First-principles data

crystal, space group, system, method, remark, result, lab value
Nb5Ru, P4/mmm, +1% biaxial strain in the (001) plane, MACE-MPA-0 (machine-learned potential), -, atomic volume 18 Å³ per atom, -
orthorhombic NbWMo intermetallic, No. 67, P = 16 GPa, SCAN+rVV10, -, average DOS within approximately ±0.2 eV of the Fermi level 0.453 states/eV per atom, -
BiNbO4, C2/c, +1.5% biaxial strain in the (010) plane, PBEsol, -, strain energy 4.910 meV per atom; mean in-plane stress (negative in compression) 4.118 GPa, -
tetragonal Yb2Eu2Bi2O (ytterbium europium bismuth oxide), No. 139, "+4.5% (001) biaxial strain, out-of-plane dimension fixed", r2SCAN, 4f moments left out, spin polarisation of the electronic states near the Fermi level 99.23 %; highest spin magnetic moment among all atomic sites 6.579 μB, -
cubic beryllium telluride, No. 216, applied [110]–[001] shear of +6.75%, HSE06, -, calculated direct band gap 3.647 eV; strain energy 16.98 meV per atom; shearing stress (τ) 3.607 GPa, "unstrained BeTe (zinc blende, F-43m): smallest direct gap = 4.1 eV (300 K, optical reflection)"
SnSi5C6, P-4m2, -, PBEsol, -, Debye temperature ΘD from the average sound velocity 915.7 K, -
LiAgGaBO4, I-4, -, PBEsol, -, CBM effective mass 0.39 m₀, -
trigonal Ti4TaCrB4 (titanium tantalum chromium boride), No. 156, -, r2SCAN, doubtful, atomic volume 14 Å³ per atom, -
triclinic Si3Ge5O16, No. 1, P = 3 GPa, r2SCAN, -, unit-cell edge length a 7.162 angstrom; cell parameter along the b axis 7.223 angstrom; c-axis lattice parameter 7.318 angstrom; mass density 4.015 g/cc; mean distance to the closest neighbouring atom 1.656 angstrom; minimum first-shell coordination distance d_min of Si 1.599 angstrom, -
rhombohedral Zr4CrN5 (zirconium chromium nitride), No. 166, -, MACE-MPA-0 (machine-learned potential), -, ΔHf -1.4 eV atom⁻¹, -
tetragonal RhPt2Cu4Ni intermetallic, No. 139, (001) plane strained biaxially by -1%, r2SCAN, -, unit-cell edge length a 5.261 angstrom; c-axis lattice parameter 7.325 angstrom; mass density 13.20 g/cc; mean distance to the closest neighbouring atom 2.610 angstrom; minimum first-shell coordination distance d_min of Cu 2.610 angstrom; d_max from Cu to its first coordination shell 2.630 angstrom, -
trigonal AgSnGaF6 (silver tin gallium fluoride), No. 143, (0001) plane strained biaxially by -1.5%, rev-vdW-DF2, -, calculated direct band gap 3.687 eV, -
tetragonal TiFe2In intermetallic, No. 123, -, LDA, -, average DOS within approximately ±0.2 eV of the Fermi level 1.111 states/eV per atom; average Fermi velocity 2.084 10⁵ m/s; spin polarisation of the electronic states near the Fermi level -8.40 %; highest spin magnetic moment among all atomic sites 1.681 μB, -
A15 V3Sn, Pm-3n, -1% biaxial strain in the (111) plane, r2SCAN, -, atomic volume 15 Å³ per atom, unstrained V3Sn (Pm-3n): volume = 15.39 Å³/atom (diffraction)
Ti3Te2Se, C2/m, -, BEEF-vdW, -, atomic volume 23 Å³ per atom, -
orthorhombic Hf3Fe intermetallic, No. 63, (001) plane strained biaxially by +3%, CHGNet 0.3.0 (machine-learned potential), doubtful: it relaxed to a cell whose proportions differ from the given one's by over 8%, strain energy 7.976 meV per atom; mean in-plane stress (negative in compression) 2.437 GPa, -
Ti2Pd2GaSb, Pmn21, -, HSE06, -, total energy with respect to the I-42d-ordered phase 4.177 meV per atom, -
cubic FeCu7 intermetallic, No. 225, -, MACE-MPA-0 (machine-learned potential), not the ground state, Voigt–Reuss–Hill shear modulus 45.27 GPa; Young's modulus (Voigt–Reuss–Hill average) 121.9 GPa; elastic constant C11 158.7 GPa; elastic constant C12 119.5 GPa; elastic constant C44 78.51 GPa; Hill-averaged Poisson ratio 0.347, -
tetragonal hafnium zirconate, No. 115, "+2.4% (001) biaxial strain, out-of-plane dimension fixed", r2SCAN, -, CBM effective mass 0.86 m₀, -
trigonal In3AlGa2P3Sb3, No. 157, -, TASK, -, hole eff. mass (directional harmonic avg.) 0.194 m₀, -
orthorhombic In2B2N3P, No. 44, -, AM05, doubtful: it includes the strain energy of another functional's geometry, ΔHf 0.0 eV atom⁻¹, -
hexagonal VNiBi intermetallic, No. 194, -, PBEsol, not the ground state, Hill-averaged Poisson ratio 0.371; longitudinal wave speed cL in a polycrystal 4.058 km/s; S-wave velocity of the polycrystalline material 1.837 km/s; Debye temperature ΘD from the average sound velocity 246.0 K, -
LaWO4, Cmmm, -, LDA, doubtful: it includes the strain energy of another functional's geometry, ΔHf -2.8 eV atom⁻¹, -
cubic Ta7Ni intermetallic, No. 229, -, BEEF-vdW, -, bulk modulus B 194 GPa, -